Computed values

Compound	Space group	System	experiment	Functional	Volume per atom [A^3/atom]
TlAgHg2Te4	I-42m, No. 121	-	-	r2SCAN+rVV10	34.6
Ti3MoN5	P2_1/m, No. 11	-	-	r²SCAN	10.2
Ag2Ge2RuS5	P2_1, No. 4	-	-	r2SCAN+rVV10	19.6
CuWO4	C2/c, No. 15	-	CuWO4 (P-1): volume 11.10 Å³/atom (diffraction)	r2SCAN+U	18.8
CdBeO2	P-421m	-	-	r²SCAN	10.3
Na2HfGeO5	P2_1/c, No. 14	spin polarization neglected	-	r²SCAN	13.0
Fe7O7(OH)5	Cm, No. 8	-	-	r2SCAN+U+rVV10	10.2
SrZr2O5	Cmmm	-	-	r²SCAN	14.2
NiMoO3	Cmcm, No. 63	-	-	r²SCAN	9.9
Au5BO4	P2/c, No. 13	spin polarization neglected	-	r²SCAN	14.1
BaNi2SiO6	P2_1/m, No. 11	-	-	r2SCAN+U	13.0
α-SrCr2O4	-	-	volume 12.51 Å³/atom (diffraction)	r²SCAN	12.5
ZrCo3Ge3	Cmcm, No. 63	-	-	r²SCAN	13.9
Al2HfS5	R3m	-	-	r2SCAN+rVV10	20.6
Sc3Si4Bi3	P2/m, No. 10	-	-	r2SCAN+rVV10	22.8
TaRu16Si15	Pmmm, No. 47	-	-	r²SCAN	12.6